First-principles data

According to HSE06+D3(BJ)-ATM, Y6InAlN8 [C2/m] (+0.75% uniaxial strain along [100]) has a calculated band-gap energy of 1.68 eV.

At the PW91 level, Ag1 Ti2 [P6₃/mmc] shows a calculated band-gap energy of 0.00 eV.

At the r²SCAN+D4 level, In2 S1 Se1 [P6̄m2] shows a calculated band-gap energy of 0.99 eV.

At the HSE06@PBE level, α-Si3N4 [P31c] (+2.4% biaxial strain in the (11-20) plane, other dimensions held) shows a calculated band-gap energy of 5.85 eV. When unstrained Si3N4 (P31c) is measured, the optical gap is 5.6 eV (powder, diffuse reflectance edge).